LaVO₄ (space group P2₁/c); r2SCAN meta-GGA; cell volume per atom: 13.9 A^3/atom [experimental value: volume = 13.91 Å³/atom (diffraction)]
La2WN3 (space group C2/c); r2SCAN meta-GGA; cell volume per atom: 16.0 A^3/atom
TiW (space group Fd3̄m); r2SCAN meta-GGA; cell volume per atom: 16.1 A^3/atom
CaCuSF (space group P4/nmm); HSE06 hybrid DFT; cell volume per atom: 15.3 A^3/atom
BaCo₂Ge₂ (space group I4/mmm); GGA-PBEsol; cell volume per atom: 18.8 A^3/atom
o-P₂O₅; r2SCAN+rVV10; cell volume per atom: 12.3 A^3/atom [experimental value: volume = 12.45 Å³/atom (diffraction)]
SrHfP₂ (space group I4̄2d); r2SCAN meta-GGA; cell volume per atom: 27.9 A^3/atom
Ca2ZnGe2O7 (space group P-421m); HSE06 hybrid DFT; cell volume per atom: 13.8 A^3/atom [experimental value: volume = 13.66 Å³/atom (diffraction)]